## epsilon-FeSi (P213), at 8 GPa
r2SCAN results
calculated bandgap: 0.32 eV
measured: FeSi (P213) at ambient pressure: band gap 0.06 eV (electrical transport)